Crystal & Symmetry & Case & Method & Result & expt. \\
\hline
L21 Co$_2$MnGa & - & +3% axial strain in the [111] direction & DFT (LDA) & net magnetic moment 1.0 μB/atom & unstrained Co2MnGa (L21 full Heusler (Cu2MnAl type), Fm-3m): saturation moment per atom = 1.012 μB (magnetometry) \\
K$_2$AgYI$_6$ & R3 & - & DD-RSH-CAM & calculated band gap 4.8 eV & - \\
AgLa$_2$ & P4/mmm & - & r2SCAN+D3(BJ) & density of states within about 0.2 eV of the Fermi level 1.271 states/eV per atom & - \\
MgCd$_2$HgSe$_4$ & I-42m & - & DFT-r2SCAN & volume 28 Å³/atom & - \\
LaZn$_3$Al & I4mm & - & PET-OMat-S (machine-learned potential) & lowest optical phonon at the zone centre (negative if imaginary) 60.35 cm⁻¹ & - \\
TaAgAl & I4mm & - & DFT (LDA) & density of states within about 0.2 eV of the Fermi level 0.508 states/eV per atom; mean Fermi velocity 3.935 10⁵ m/s & - \\
LuY3Ag2 & P4/mmm & - & DFT-PBEsol & phonon-limited resistivity at 300 K 39 μΩ cm & - \\
NaIO3 & Pmn21 & - & DSH & onset of strong absorption (10 per μm) 4.688 eV; reflectance at 589 nm 9.707 %; refractive index at 589 nm 1.905; extinction coefficient at 589 nm 0.000; refractive index at 193 nm 2.160; extinction coefficient at 193 nm 0.963 & NaIO3 (orthorhombic, Pnma): refractive index = 1.74 (at 589 nm, greatest principal value) \\